Simulation summary

1. hexagonal barium aluminum gallium oxide (BaAl2Ga2O7) (space group P63/m, no. 176), under 4.5 GPa: r²SCAN volume per atom 12 Å^3/atom
2. AuCuFe2O4 (space group P-6m2): r²SCAN volume per atom 12 Å^3/atom
3. cubic RuNiPtTi intermetallic (space group F-43m, no. 216): SOGGA volume per atom 14 Å^3/atom
4. rhombohedral trimethylamine borane (C3H12BN) (space group R3m, no. 160), under 3 GPa: PET-MAD-S 1.6+D3(BJ) (machine-learned potential) volume per atom 6 Å^3/atom
5. tetragonal Cs2BaSrTe2F2 (space group P4mm, no. 99), under 4.5 GPa: HSE volume per atom 29 Å^3/atom
6. orthorhombic Zr10Cu4InGa intermetallic (space group Cmmm, no. 65), under 10 GPa: MACE-MPA-0 (machine-learned potential) volume per atom 18 Å^3/atom
7. orthorhombic cesium aluminum telluride (CsAlTe2) (space group Immm, no. 71), under 8 GPa: LDA volume per atom 29 Å^3/atom
8. monoclinic TaNb5C3Se6 (space group Cm, no. 8): rVV10 volume per atom 18 Å^3/atom
9. rhombohedral lithium germanide (LiGe2) (space group R-3m, no. 166), uniaxially strained by +3% along [0001]: GGA-PBEsol volume per atom 19 Å^3/atom
10. Ta3Ge (space group I-4): PET-MAD-S 1.6 (machine-learned potential) volume per atom 17 Å^3/atom
11. orthorhombic vanadium monoselenide (VSe) (space group Cmcm, no. 63): GGA-PBEsol volume per atom 17 Å^3/atom [experiment: VSe (P63/mmc): volume 16.59 Å³/atom (diffraction)]
12. rhombohedral barium lithium antimonide (BaLi4Sb2) (space group R-3m, no. 166): r²SCAN volume per atom 25 Å^3/atom
13. hexagonal calcium rhodium silicide (CaRh3Si2) (space group P6/mmm, no. 191): GGA-PBEsol volume per atom 16 Å^3/atom
14. cubic ScPb2TaO6 (space group Fm-3m): BEEF-vdW volume per atom 14 Å^3/atom
15. YGaN2 (space group C2/m): GGA-PBEsol volume per atom 12 Å^3/atom
16. triclinic C12H10Cl2ZnN2O4 (space group P-1, no. 2): PET-MAD-S 1.6+D3(BJ) (machine-learned potential) volume per atom 10 Å^3/atom
17. orthorhombic nickel gallate (NiGa2O4) (space group Imma, no. 74): MACE-MPA-0 (machine-learned potential) volume per atom 11 Å^3/atom
18. orthorhombic CdHg4STe4 (space group Imm2, no. 44): GGA-PBEsol volume per atom 33 Å^3/atom
19. MoWO6 (space group P4mm), -2% biaxial strain in the (001) plane: PET-MAD-S 1.6 (machine-learned potential) volume per atom 14 Å^3/atom
20. rhombohedral In3GaTeSe3 (space group R3m, no. 160), uniaxially strained by -0.8% along [11-20]: rev-vdW-DF2 volume per atom 30 Å^3/atom
21. tetragonal IrPtPd4Au2 intermetallic (space group I4/mmm, no. 139): GGA-PBEsol volume per atom 15 Å^3/atom
22. orthorhombic GaAl4As4Sb (space group Imm2, no. 44): HSE volume per atom 24 Å^3/atom
23. monoclinic C2H5NO2 (space group P21, no. 4), under 4 GPa: PET-MAD-S 1.6+D3(BJ) (machine-learned potential) volume per atom 7 Å^3/atom [experiment: C2H5NO2 (P21) at ambient pressure: volume 7.74 Å³/atom (100 K, diffraction)]
24. tetragonal Ti8Ni intermetallic (space group I4/mmm, no. 139), under 12 GPa: GGA-PBEsol volume per atom 14 Å^3/atom
25. tetragonal Al7PSb6 (space group I-4m2, no. 119), uniaxially strained by +1.5% along [100]: r²SCAN volume per atom 28 Å^3/atom
26. C16H6F4N2O2 (space group P21/c), at 6 GPa: optPBE-vdW volume per atom 9 Å^3/atom [experiment: C16H6F4N2O2 (P21/c) at ambient pressure: volume 10.29 Å³/atom (100 K, diffraction)]
27. rhombohedral Sn5STe4 (space group R-3m, no. 166), under 8 GPa: N12 volume per atom 26 Å^3/atom
28. V2CrGaO6 (space group R3): r²SCAN volume per atom 10 Å^3/atom
29. Ag2HgSnS2Te2 (space group C2): PET-MAD-S 1.6 (machine-learned potential) volume per atom 29 Å^3/atom
30. monoclinic Zr2Ta2NbCo intermetallic (space group C2/m, no. 12), uniaxially strained by +1% along [001]: PET-OMAD-S (machine-learned potential) volume per atom 18 Å^3/atom
31. FeSi-type ruthenium monosilicide, biaxially strained by +1.5% in the (111) plane: MACE-MPA-0 (machine-learned potential) volume per atom 13 Å^3/atom
32. monoclinic Al6PAs2Sb3 (space group Cm, no. 8): r²SCAN volume per atom 26 Å^3/atom